* IrCu7 in P4/mmm: SevenNet-l3i5 (machine-learned potential) shear modulus (VRH average) 43.20 GPa, VRH Young's modulus 119.1 GPa, stiffness matrix element C11 190.3 GPa, stiffness matrix element C12 153.8 GPa, stiffness matrix element C13 149.0 GPa, stiffness matrix element C33 187.2 GPa
* AlTaO4 in I41/amd: MACE-MPA-0 (machine-learned potential) shear modulus (VRH average) 71.01 GPa, VRH Young's modulus 193.6 GPa, stiffness matrix element C11 463.5 GPa, stiffness matrix element C12 115.9 GPa, stiffness matrix element C13 144.8 GPa, stiffness matrix element C33 390.2 GPa
* Sc4In3N7 in R3m: PET-OMAD-S (machine-learned potential) shear modulus (VRH average) 115.3 GPa, VRH Young's modulus 287.3 GPa, stiffness matrix element C11 370.0 GPa, stiffness matrix element C12 111.0 GPa, stiffness matrix element C13 96.11 GPa, stiffness matrix element C33 350.9 GPa
* HfTa2Nb2N5 in I4mm: MACE-MPA-0 (machine-learned potential) shear modulus (VRH average) 110.8 GPa, VRH Young's modulus 299.4 GPa, stiffness matrix element C11 503.0 GPa, stiffness matrix element C12 327.6 GPa, stiffness matrix element C13 231.8 GPa, stiffness matrix element C33 452.4 GPa
* HfTiN2Cl2 in Pmm2: PBE+D3(BJ) shear modulus (VRH average) 34.31 GPa, VRH Young's modulus 82.39 GPa, ν_VRH 0.201
* VCoSi2 in P4/mmm: PET-OMat-S (machine-learned potential) shear modulus (VRH average) 37.17 GPa, VRH Young's modulus 104.4 GPa, ν_VRH 0.404, longitudinal wave speed c_L in a polycrystal 6.294 km/s, transverse elastic wave velocity in the polycrystal 2.525 km/s, elastic Debye temperature θ_D 373.8 K
* rutile HfO2 in P4_2/mnm: PBE shear modulus (VRH average) 104.4 GPa, VRH Young's modulus 269.4 GPa, relative energy E_rel (reference: P21/c structure) 23.72 meV per atom, ν_VRH 0.289, longitudinal wave speed c_L in a polycrystal 6.196 km/s; vs experiment: HfO2 (P21/c): shear modulus 109.2 GPa (powder, sonic resonance at room temperature); HfO2 (monoclinic, P21/c): Young's modulus 240 GPa (298 K); HfO2 (phase not stated): Poisson's ratio 0.2
* Mg2Sb in Fm-3m, cell parameters taken from Mg2Pb: SevenNet-0 (machine-learned potential) shear modulus (VRH average) 10.00 GPa, VRH Young's modulus 27.30 GPa, stiffness matrix element C11 45.83 GPa, stiffness matrix element C12 27.71 GPa, stiffness matrix element C44 10.68 GPa, ν_VRH 0.365
* cubic ScN: r2SCAN shear modulus (VRH average) 167.8 GPa, VRH Young's modulus 399.1 GPa, stiffness matrix element C11 419.3 GPa, stiffness matrix element C12 111.0 GPa, stiffness matrix element C44 177.7 GPa
* WC-type TaC, P = 3 GPa: SevenNet-0 (machine-learned potential) shear modulus (VRH average) 112.1 GPa, VRH Young's modulus 298.2 GPa, enthalpy difference with respect to the B1 phase 390.9 meV per atom; vs experiment: TaC (Fm-3m) at ambient pressure: shear modulus 216 GPa (room-temperature experiment of Brown et al. 1966), Young's modulus 560 GPa
* LiAgH2 in Pmn2_1: PET-MAD-S 1.6+D3(BJ) (machine-learned potential) shear modulus (VRH average) 14.00 GPa, VRH Young's modulus 37.90 GPa, ν_VRH 0.353, longitudinal wave speed c_L in a polycrystal 3.630 km/s, transverse elastic wave velocity in the polycrystal 1.730 km/s, elastic Debye temperature θ_D 265.7 K
* rock salt SnS in Fm-3m: AM05 shear modulus (VRH average) 33.58 GPa, VRH Young's modulus 84.97 GPa, stiffness matrix element C11 151.6 GPa, stiffness matrix element C12 14.60 GPa, stiffness matrix element C44 19.92 GPa, ν_VRH 0.265; vs experiment: SnS (Pnma): shear modulus 14.5 GPa (ultrasonic pulse echo), Young's modulus 39.6 GPa (ultrasonic pulse echo), Poisson's ratio 0.251 (polycrystal, 97% dense, ultrasonic longitudinal and transverse speeds)
* CdHgZn2Se4 in P3m1: PBEsol shear modulus (VRH average) 18.67 GPa, VRH Young's modulus 50.44 GPa, stiffness matrix element C11 78.74 GPa, stiffness matrix element C12 43.64 GPa, stiffness matrix element C13 39.47 GPa, stiffness matrix element C33 106.7 GPa
* Hg6S5Se in P3m1: PET-MAD-S 1.6 (machine-learned potential) shear modulus (VRH average) 12.52 GPa, VRH Young's modulus 34.80 GPa, stiffness matrix element C11 70.21 GPa, stiffness matrix element C12 47.13 GPa, stiffness matrix element C13 38.66 GPa, stiffness matrix element C33 82.04 GPa
* MgHg3S2Te2 in P3m1: PBE (remark: doubtful) shear modulus (VRH average) 12.09 GPa, VRH Young's modulus 32.99 GPa, stiffness matrix element C11 55.31 GPa, stiffness matrix element C12 36.07 GPa, stiffness matrix element C13 27.64 GPa, stiffness matrix element C33 71.74 GPa
* Mg2HfSiO6 in R3: r2SCAN+D3(BJ) shear modulus (VRH average) 104.0 GPa, VRH Young's modulus 260.0 GPa, stiffness matrix element C11 376.3 GPa, stiffness matrix element C12 152.9 GPa, stiffness matrix element C13 78.93 GPa
* MgZnSe2 in R-3m: PET-MAD-S 1.6 (machine-learned potential) shear modulus (VRH average) 31.67 GPa, VRH Young's modulus 82.77 GPa, stiffness matrix element C11 121.0 GPa, stiffness matrix element C12 51.83 GPa, stiffness matrix element C13 41.70 GPa, stiffness matrix element C33 130.0 GPa
* Ga3NAs2 in I-4m2: PET-OMat-S (machine-learned potential) shear modulus (VRH average) 48.31 GPa, VRH Young's modulus 120.2 GPa, stiffness matrix element C11 160.6 GPa, stiffness matrix element C12 26.32 GPa, stiffness matrix element C13 53.77 GPa, stiffness matrix element C33 117.9 GPa
* Si3Ge2Sn in P3m1: LDA (remark: doubtful) shear modulus (VRH average) 18.40 GPa, VRH Young's modulus 50.93 GPa, stiffness matrix element C11 98.61 GPa, stiffness matrix element C12 80.47 GPa, stiffness matrix element C13 33.66 GPa, stiffness matrix element C33 166.5 GPa
* MnFeCo3Ni3 in R-3m: MEAM (force field) shear modulus (VRH average) 82.55 GPa, VRH Young's modulus 218.1 GPa, stiffness matrix element C11 313.2 GPa, stiffness matrix element C12 143.2 GPa, stiffness matrix element C13 141.8 GPa, stiffness matrix element C33 352.4 GPa
* ZnSe in P6_3mc, cell parameters taken from ZnS: PET-OMat-S (machine-learned potential) shear modulus (VRH average) 22.61 GPa, VRH Young's modulus 63.47 GPa, stiffness matrix element C11 140.6 GPa, stiffness matrix element C12 102.0 GPa, stiffness matrix element C13 82.73 GPa, stiffness matrix element C33 171.9 GPa; vs experiment: unstrained ZnSe (F-43m): shear modulus 29.1 GPa, Young's modulus 70.9 GPa
* Ba2SrTi3O9 in P-3m1: rigid-ion Morse (force field) shear modulus (VRH average) 89.52 GPa, VRH Young's modulus 227.3 GPa, stiffness matrix element C11 311.1 GPa, stiffness matrix element C12 104.0 GPa, stiffness matrix element C13 78.62 GPa, stiffness matrix element C33 334.9 GPa
* SnSi2 in P-3m1, cell parameters taken from GeSi2: PET-OMAD-S (machine-learned potential) shear modulus (VRH average) 26.48 GPa, VRH Young's modulus 74.34 GPa, stiffness matrix element C11 169.5 GPa, stiffness matrix element C12 115.0 GPa, stiffness matrix element C13 102.2 GPa, stiffness matrix element C33 178.3 GPa
* ordered PbS0.5Se0.5 in P4/mmm: PBEsol shear modulus (VRH average) 31.52 GPa, VRH Young's modulus 79.79 GPa, relative energy E_rel (reference: C2/m structure) 6.75 meV per atom, ν_VRH 0.266, longitudinal wave speed c_L in a polycrystal 3.504 km/s, transverse elastic wave velocity in the polycrystal 1.979 km/s